Calculated properties

formula	symmetry	system	lab value	theory	remark	result
KZnHTe	P2_1/m	-	-	r²SCAN+rVV10	-	rigidity modulus 10 GPa; E 24 GPa
CaMgS2	R-3m	-	-	DFT-HSE06	-	computed band gap 3.77 eV
Cs2Ag2TiTe4	P4_2/mcm	-	-	r²SCAN+rVV10	-	ρ 5.46 g/cm^3; E_compound − E_competing phases -51 meV/atom; cohesive energy 3.40 eV atom⁻¹
Mo4SiTe8	F-43m	-	-	DFT-HSE06	-	computed minimum vertical gap between the valence and conduction bands 0.65 eV
Gd16Si7O36(AsO4)	P1	element: As	-	DFT-r2SCAN	-	main component Vzz of the arsenic EFG tensor -10.32 10²¹ V/m²; ηQ(As) 0.30; nuclear quadrupole coupling constant (NQCC) of ⁷⁵As 77.6 MHz; nuclear quadrupole resonance frequency of arsenic-75 39.4 MHz
Ti4Hg2InC3	P3m1	-	-	DFT-r2SCAN	-	formation enthalpy -0.69 eV atom⁻¹
CsSc5Hf2Te12	P-3	-	-	r²SCAN+rVV10	-	computed minimum vertical gap between the valence and conduction bands 0.79 eV
Bi2Mg7O10	P2_1	-	-	r²SCAN+U	-	formation enthalpy -2.57 eV atom⁻¹
Cs2TaF7	P1	-	-	DFT-r2SCAN	-	rigidity modulus 6 GPa; E 17 GPa
Cu6Si	R-3m	-	-	DFT-r2SCAN	-	atomic volume 11.6 Å³ per atom
Ta6B4C5	C2/m	nonmagnetic calculation	-	DFT-r2SCAN	-	formation enthalpy -0.57 eV atom⁻¹
ZrIr	Cmcm	(010) facet	-	DFT-r2SCAN	-	surface energy γ 1.61 J/m2
VSi2O6	P-1	-	-	r²SCAN+U	-	ρ 3.31 g/cm^3; E_compound − E_competing phases 60 meV/atom
α-quartz SiO2	P3221	-	band gap 9.0 eV (quartz, approximate)	DFT-HSE06	-	computed band gap 7.78 eV
Ni2CuZn2Si	P4/mmm	(103) facet, nonmagnetic calculation	-	DFT-PBEsol	-	surface energy γ 1.47 J/m2
CaRhO3	Cmcm	-	-	DFT-r2SCAN	the magnetic order is undecided	largest atomic magnetic moment 0.49 μB; magnetization 0.21 T; magnitude of the spin polarization at the Fermi level 100 %; energetic preference for ferromagnetism over the lowest-lying alternative ordering 2 meV per magnetic atom
FeCo11	P-62m	-	-	DFT-r2SCAN	-	bulk modulus B0 217 GPa
Zr3In	Pmma	-	Zr3In (Pm-3m): volume 22.18 Å³/atom (diffraction)	DFT-r2SCAN	-	atomic volume 22.4 Å³ per atom
Cu2MgIn2S5	Cm	-	-	DFT-HSE06	-	computed minimum vertical gap between the valence and conduction bands 1.30 eV; computed SOC-corrected band gap 1.29 eV; ρ 4.12 g/cm^3; E_compound − E_competing phases 19 meV/atom
NiRu3Os6Cu6Zn2H2	P3m1	-	-	r²SCAN, for its lowest face	-	surface formation energy per unit area 0.25 J/m2; Φ 5.18 eV
TaNb2GeC2	P6_3/mmc	nonmagnetic calculation	-	DFT-r2SCAN	-	computed band gap 0.00 eV
Ba5Ru2O9I2	P6_3/mmc	-	-	DFT-r2SCAN	-	largest atomic magnetic moment 1.42 μB; magnetization 0.00 T; energetic preference for ferromagnetism over the lowest-lying alternative ordering -22 meV per magnetic atom
RbHf3N4	P6_3mc	-	-	DFT-PBEsol	-	magnetic moment 0.00 Bohr magnetons per atom
Hf2Ti6C3N4	P4332	-	-	DFT-r2SCAN	-	bulk modulus B0 229 GPa